{"compound": "anticotunnite Mg2Si", "expt.": "Mg2Si (Fm-3m): shear modulus 47.6 GPa (single crystal, isotropic average of measured single-crystal elastic constants); Mg2Si (antifluorite, Fm-3m): Young's modulus 120 GPa", "method": "r²SCAN", "modulus of rigidity [GPa]": 32, "tensile modulus [GPa]": 81}
{"compound": "GaAl3Sb4", "space_group": "I-42m", "method": "r²SCAN", "modulus of rigidity [GPa]": 33, "tensile modulus [GPa]": 83}
{"compound": "SrMg2Ge2", "space_group": "No. 139", "method": "r²SCAN", "modulus of rigidity [GPa]": 38, "tensile modulus [GPa]": 91}
{"compound": "Au4Ge3P5", "space_group": "No. 1", "method": "r²SCAN", "modulus of rigidity [GPa]": 42, "tensile modulus [GPa]": 109}
{"compound": "VIn15P16", "space_group": "No. 217", "method": "r2SCAN+rVV10", "modulus of rigidity [GPa]": 33, "tensile modulus [GPa]": 85}
{"compound": "TlZnScSe3", "space_group": "No. 160", "method": "r²SCAN", "modulus of rigidity [GPa]": 26, "tensile modulus [GPa]": 67}
{"compound": "In2SiF6", "space_group": "No. 12", "method": "r²SCAN", "modulus of rigidity [GPa]": 4, "tensile modulus [GPa]": 11}
{"compound": "CsTh6Al7Ge2Si9", "space_group": "No. 187", "method": "r²SCAN", "modulus of rigidity [GPa]": 43, "tensile modulus [GPa]": 109}
{"compound": "NiPt2Sn6", "space_group": "P-3m1", "method": "r²SCAN", "modulus of rigidity [GPa]": 30, "tensile modulus [GPa]": 82}
{"compound": "Ba3Nb6Si4O26", "space_group": "No. 157", "method": "r²SCAN", "modulus of rigidity [GPa]": 68, "tensile modulus [GPa]": 163}
{"compound": "α-As2Te3", "space_group": "No. 12", "method": "r2SCAN+D4", "modulus of rigidity [GPa]": 17, "tensile modulus [GPa]": 41}
{"compound": "CsLiMg6(BF4)14", "space_group": "No. 147", "method": "r²SCAN", "modulus of rigidity [GPa]": 5, "tensile modulus [GPa]": 10}
{"compound": "B3 MgS", "method": "r2SCAN+rVV10", "modulus of rigidity [GPa]": 21, "tensile modulus [GPa]": 56}
{"compound": "Th5Sn2As4N4", "space_group": "R-3m", "method": "r2SCAN+rVV10", "modulus of rigidity [GPa]": 55, "tensile modulus [GPa]": 137}
{"compound": "Zr4SnB2N2", "space_group": "P63mc", "method": "GGA-PBEsol", "modulus of rigidity [GPa]": 133, "tensile modulus [GPa]": 325}
{"compound": "Rb2GaO2F", "space_group": "No. 33", "method": "r²SCAN", "modulus of rigidity [GPa]": 14, "tensile modulus [GPa]": 37}
{"compound": "LiCa2CeSeS3", "space_group": "No. 62", "method": "r²SCAN", "modulus of rigidity [GPa]": 30, "tensile modulus [GPa]": 74}
{"compound": "TlInF4", "space_group": "No. 11", "method": "r2SCAN+rVV10", "modulus of rigidity [GPa]": 19, "tensile modulus [GPa]": 50}
{"compound": "LaZr4Ru3Sn", "space_group": "P4/nmm", "method": "r²SCAN", "modulus of rigidity [GPa]": 54, "tensile modulus [GPa]": 140}
{"compound": "Ca2Mo3O8", "space_group": "No. 186", "method": "r²SCAN", "modulus of rigidity [GPa]": 45, "tensile modulus [GPa]": 123}
{"compound": "CuP2O6", "space_group": "No. 15", "method": "r2SCAN+U+rVV10", "modulus of rigidity [GPa]": 35, "tensile modulus [GPa]": 90}
{"compound": "Y2Ni2Cd", "space_group": "No. 127", "method": "GGA-PBEsol", "modulus of rigidity [GPa]": 36, "tensile modulus [GPa]": 94}
{"compound": "ScZrBe2Si2", "space_group": "No. 164", "method": "r²SCAN", "modulus of rigidity [GPa]": 107, "tensile modulus [GPa]": 249}
{"compound": "BeV2O6", "space_group": "P43212", "method": "r2SCAN+U", "modulus of rigidity [GPa]": 17, "tensile modulus [GPa]": 19}
{"compound": "Ta2ReN", "space_group": "No. 166", "method": "r²SCAN", "modulus of rigidity [GPa]": 117, "tensile modulus [GPa]": 313}
{"compound": "In2Se3", "space_group": "No. 8", "method": "r2SCAN+rVV10", "modulus of rigidity [GPa]": 15, "tensile modulus [GPa]": 40}
{"compound": "Hf2MoSi2", "space_group": "No. 127", "method": "r²SCAN", "modulus of rigidity [GPa]": 118, "tensile modulus [GPa]": 292}
{"compound": "Li2Mg2SbAs", "space_group": "No. 122", "method": "r2SCAN+rVV10", "modulus of rigidity [GPa]": 34, "tensile modulus [GPa]": 82}
{"compound": "orthorhombic CaHfO3", "space_group": "No. 62", "method": "r2SCAN+rVV10", "modulus of rigidity [GPa]": 102, "tensile modulus [GPa]": 256}
{"compound": "LaTa6Mo2C8", "space_group": "No. 2", "method": "r²SCAN", "modulus of rigidity [GPa]": 88, "tensile modulus [GPa]": 229}
{"compound": "corundum-type In2O3", "space_group": "R-3c", "expt.": "In2O3 (phase not stated): Young's modulus 160.03 GPa (film, 298 K, crystallised by plasma bombardment at -800 V bias, on glass, 30 nm indentation depth, nanoindentation)", "method": "r2SCAN+rVV10", "modulus of rigidity [GPa]": 69, "tensile modulus [GPa]": 183}
{"compound": "osarsite (OsAsS)", "method": "r²SCAN", "modulus of rigidity [GPa]": 129, "tensile modulus [GPa]": 313}